DFT results

Compound; Symmetry; System; Theory; Remark; Result; observed
Cd2AlBiO6; R3, rhombohedral; -; r²SCAN; -; "lattice constant a 5.357 Å; lattice constant c 14.99 Å; density 7.445 g/cm³; mean distance to the nearest neighbour 2.008 Å"; -
Cs2CoF6; Fm-3m, cubic; -; r²SCAN; doubtful: the run may have ended in a false, metastable or unconverged electronic or spin state; "lattice constant a 8.942 Å; density 4.075 g/cm³; mean distance to the nearest neighbour 2.150 Å; mean distance from F to its nearest neighbour 1.854 Å"; a = 8.92 Å
ScZrTi2Sb2; I4mm; -; r²SCAN; -; "lattice constant a 4.000 Å; lattice constant c 15.54 Å; density 6.351 g/cm³; mean distance to the nearest neighbour 2.868 Å"; -
TiNbZn4; F-43m, cubic; -; r²SCAN; -; "lattice constant a 7.063 Å; density 7.584 g/cm³; mean distance to the nearest neighbour 2.640 Å"; -
α-quartz GeO2; P3_121, trigonal; -1.5% biaxial strain in the (0001) plane; r²SCAN; -; "lattice constant a 4.913 Å; lattice constant c 5.714 Å; density 4.363 g/cm³; mean distance to the nearest neighbour 1.742 Å; shortest distance from O to its first shell of neighbours 1.742 Å; longest distance from O to its first shell of neighbours 1.749 Å"; "unstrained GeO2 (hexagonal quartz-like, P3121): density = 4.28 g/cm³; unstrained GeO2 (α-quartz type, P3121): a = 4.987, c = 5.652 Å (299 K)"
CaIn2PbBr6; R3, rhombohedral; -; r²SCAN; -; "lattice constant a 8.029 Å; lattice constant c 19.86 Å; density 4.298 g/cm³; mean distance to the nearest neighbour 2.987 Å; shortest distance from Pb to its first shell of neighbours 3.012 Å; longest distance from Pb to its first shell of neighbours 3.039 Å"; -
LiZrIrSn; F-43m, cubic; -; r²SCAN; -; "lattice constant a 6.457 Å; density 10.09 g/cm³; mean distance to the nearest neighbour 2.796 Å"; -
Hf2Ge; I4/mcm, tetragonal; -; r²SCAN; -; "lattice constant a 6.596 Å; lattice constant c 5.294 Å; density 12.39 g/cm³; mean distance to the nearest neighbour 2.764 Å"; a = 6.58, c = 5.37 Å (CuAl2 type)
ordered PbGe0.25Sn0.75; Amm2, orthorhombic; -0.8% biaxial strain in the (010) plane; r²SCAN; -; "lattice constant a 4.664 Å; lattice constant b 9.380 Å; lattice constant c 13.35 Å; density 7.150 g/cm³; mean distance to the nearest neighbour 2.813 Å; shortest distance from Pb to its first shell of neighbours 2.803 Å"; -
In2Al3N5; R-3m; at 2.5 GPa; r²SCAN; -; "lattice constant a 3.020 Å; lattice constant c 37.54 Å; density 6.393 g/cm³; mean distance to the nearest neighbour 2.106 Å; shortest distance from N to its first shell of neighbours 2.061 Å; longest distance from N to its first shell of neighbours 2.269 Å"; -
Cd2HgTe3; P3m1, trigonal; -; r²SCAN; -; "lattice constant a 4.643 Å; lattice constant c 11.35 Å; density 6.331 g/cm³; mean distance to the nearest neighbour 2.840 Å"; -
Sr2CuO3; Immm, orthorhombic; -; r²SCAN; -; "lattice constant a 3.510 Å; lattice constant b 3.929 Å; lattice constant c 12.59 Å; density 5.487 g/cm³; mean distance to the nearest neighbour 2.133 Å; shortest distance from O to its first shell of neighbours 1.939 Å"; a = 12.72, b = 3.904, c = 3.496 Å (orthorhombic chain cuprate, powder X-ray diffraction, on the paper's own axes)
FeAs2O; Pmc2_1, orthorhombic; -; r2SCAN+D3(BJ); -; "lattice constant a 3.500 Å; lattice constant b 7.386 Å; lattice constant c 5.880 Å; density 4.843 g/cm³; mean distance to the nearest neighbour 2.022 Å; shortest distance from O to its first shell of neighbours 1.865 Å"; -
orthorhombic ZnGeN2; -; +1% uniaxial strain along [100]; r²SCAN; -; "lattice constant a 5.501 Å; lattice constant b 6.403 Å; lattice constant c 5.180 Å; density 6.044 g/cm³; mean distance to the nearest neighbour 1.901 Å; shortest distance from Zn to its first shell of neighbours 2.027 Å"; ZnGeN2 (ordered orthorhombic, wurtzite-derived, Pna21): a = 6.44, b = 5.467, c = 5.191 Å (Pna21 setting, x-ray diffraction, on the paper's own axes)
CsBeBrCl2; Cc, monoclinic; -; r²SCAN; -; "lattice constant a 7.424 Å; lattice constant b 14.16 Å; lattice constant c 5.974 Å; density 3.096 g/cm³; mean distance to the nearest neighbour 2.346 Å; β of the conventional cell 90.12 °"; -
La2MnCoSi6; Amm2, orthorhombic; -2.25% biaxial strain in the (001) plane; r²SCAN; -; "lattice constant a 5.794 Å; lattice constant b 5.778 Å; lattice constant c 9.904 Å; density 5.611 g/cm³; mean distance to the nearest neighbour 2.413 Å; shortest distance from Si to its first shell of neighbours 2.267 Å"; -
YCd2AsO6; R3, rhombohedral; -; r²SCAN; -; "lattice constant a 5.476 Å; lattice constant c 13.97 Å; density 6.654 g/cm³; mean distance to the nearest neighbour 1.956 Å"; -
BC8 Si; -; +1% biaxial strain in the (111) plane; r²SCAN; -; "lattice constant a 6.679 Å; density 2.505 g/cm³; mean distance to the nearest neighbour 2.320 Å; shortest distance from Si to its first shell of neighbours 2.316 Å; longest distance from Si to its first shell of neighbours 2.413 Å; strain normal to the (111) plane -0.431 %"; "Si (Si (III), bcc, Ia-3): a = 6.62 Å (metastable at atmospheric pressure, recovered after decompression); Si (Si-III (gamma), cubic, Ia-3): density = 2.559 g/cm³ (metastable, after pressure release)"
SnPbGe2Si8; P1, triclinic; +1.2% biaxial strain in the (010) plane; r²SCAN; -; "lattice constant a 7.027 Å; lattice constant b 6.944 Å; lattice constant c 7.056 Å; density 4.128 g/cm³; mean distance to the nearest neighbour 2.413 Å; shortest distance from Ge to its first shell of neighbours 2.413 Å"; -
HfTiSi; P-62m, hexagonal; -; r²SCAN; -; "lattice constant a 6.978 Å; lattice constant c 3.652 Å; density 8.231 g/cm³; mean distance to the nearest neighbour 2.646 Å; shortest distance from Ti to another atom 2.521 Å"; -
SrCa2O3; P-3m1, trigonal; at 12 GPa; r²SCAN; -; "lattice constant a 3.368 Å; lattice constant c 8.288 Å; density 4.400 g/cm³; mean distance to the nearest neighbour 2.368 Å; shortest distance from Ca to its first shell of neighbours 2.350 Å; longest distance from Ca to its first shell of neighbours 2.351 Å"; -
AlNbO4; F-43m; at 4 GPa; r²SCAN; -; "lattice constant a 8.171 Å; density 2.239 g/cm³; mean distance to the nearest neighbour 1.736 Å; shortest distance from Al to its first shell of neighbours 1.719 Å; longest distance from Al to its first shell of neighbours 1.719 Å; change in volume -3.667 %"; -
ordered Sc4ZrZn0.5Hg0.5; I4/mmm, tetragonal; -2% uniaxial strain along [110]; r²SCAN; -; "lattice constant a 4.535 Å; lattice constant c 26.68 Å; density 4.892 g/cm³; mean distance to the nearest neighbour 3.074 Å; shortest distance from Zn to its first shell of neighbours 2.966 Å; longest distance from Zn to its first shell of neighbours 3.231 Å"; -
Au5Sn; R32, rhombohedral; -; r²SCAN; -; "lattice constant a 5.114 Å; lattice constant c 14.62 Å; density 16.60 g/cm³; mean distance to the nearest neighbour 2.928 Å; mean distance from Au to its 12 nearest neighbours 2.963 Å"; a = 5.092, c = 14.333 Å (diffraction), density = 16300 kg/m³ (ζ')
ordered CaCu2Te1.5Se0.5; Cm, monoclinic; at 1.5 GPa; HSE06; doubtful: two programs disagree under PBEsol; "lattice constant a 16.00 Å; longest distance from Cu to its first shell of neighbours 2.901 Å"; -
ZrTiSi; I4/mmm, tetragonal; -1.2% biaxial strain in the (001) plane; r²SCAN; -; "lattice constant a 3.733 Å; lattice constant c 14.85 Å; density 5.366 g/cm³; mean distance to the nearest neighbour 2.688 Å; shortest distance from Zr to its first shell of neighbours 2.739 Å; longest distance from Zr to its first shell of neighbours 2.834 Å"; -
ordered InPSTe2.5Se0.5; P1, triclinic; +1% uniaxial strain along [010]; r²SCAN; -; "lattice constant a 6.657 Å; lattice constant b 6.861 Å; density 4.516 g/cm³; mean distance to the nearest neighbour 2.330 Å; shortest distance from S to its first shell of neighbours 2.049 Å; longest distance from S to its first shell of neighbours 2.051 Å"; -
Ba2AuInO4; P4/mmm; -; r²SCAN; -; "lattice constant a 4.162 Å; lattice constant c 8.547 Å; density 7.296 g/cm³; mean distance to the nearest neighbour 2.239 Å"; -
LaLu3N2Se2F2; Cm, monoclinic; +1% biaxial strain in the (010) plane; r²SCAN; -; "lattice constant a 13.39 Å; lattice constant b 3.785 Å; lattice constant c 9.648 Å; density 7.688 g/cm³; mean distance to the nearest neighbour 2.380 Å; shortest distance from N to its first shell of neighbours 2.172 Å"; -
ordered Cd0.25Hg0.25Zn0.5S; Cm, monoclinic; +1.5% uniaxial strain along [010]; r²SCAN; -; "lattice constant a 14.63 Å; lattice constant b 4.023 Å; lattice constant c 6.900 Å; density 5.257 g/cm³; mean distance to the nearest neighbour 2.394 Å; shortest distance from S to its first shell of neighbours 2.320 Å"; -
chalcopyrite ZnSiP2; I-42d, tetragonal; +1.5% biaxial strain in the (001) plane; r²SCAN; -; "lattice constant a 5.454 Å; lattice constant c 10.31 Å; density 3.366 g/cm³; mean distance to the nearest neighbour 2.291 Å; shortest distance from Zn to its first shell of neighbours 2.380 Å; longest distance from Zn to its first shell of neighbours 2.380 Å"; "unstrained ZnSiP2 (I-42d): density = 3.39 g/cm³ (X-ray); unstrained ZnSiP2 (chalcopyrite, I-42d): a = 5.4, c = 10.441 Å (298 K)"
BeAl2Te3Se; P1, triclinic; +3% uniaxial strain along [100]; r²SCAN; -; "lattice constant a 5.936 Å; lattice constant b 5.718 Å; lattice constant c 7.029 Å; density 4.474 g/cm³; mean distance to the nearest neighbour 2.419 Å; shortest distance from Te to its first shell of neighbours 2.482 Å"; -